Simulation summary

Compound; Symmetry; Theory; Remark; E_f [eV per atom]; expt.
BaMnSb; #129; SevenNet-0 (machine-learned potential); not the ground state; -0.44; -
WHfTiO6; P312; DFT (r2SCAN); -; -2.88; -
CsInCl3; Fm-3m; SevenNet-0 (machine-learned potential); -; -1.55; -
Ca2Nb2O7; #12; DFT (r2SCAN); -; -3.22; Ca2Nb2O7 (P21): formation enthalpy -3346 kJ/mol (298.15 K)
AlPOTe3; #1; DFT (PBEsol); -; -0.55; -
RbFeSe2; #15; hybrid DFT (HSE06); -; -0.97; -
KTl2InF4; Pm; MS0; -; -1.91; -
Sr2AlO4; #139; hybrid DFT (HSE06); -; -2.60; -
NaAgF2; #11; optB86b-vdW; doubtful: it includes the strain energy of another functional's geometry; -1.93; -
Au2Sb; #194; DFT (LDA); -; 0.00; -
Nb2W2C3; #160; DFT (PBEsol); -; -0.31; -
Ba4SnSiTe8; #6; optB86b-vdW; doubtful: it includes the strain energy of another functional's geometry; -1.08; -
Ca2CuIn; P4/mmm; DFT (PBEsol); -; -0.24; -
YZn3Al2; #191; DFT (LDA); -; -0.26; -
TiSi4C5; #156; PBEsol+SOC; doubtful: it includes the strain energy of another functional's geometry; -0.19; -
K2N3Br; #127; PET-OMat-S (machine-learned potential); -; -0.76; -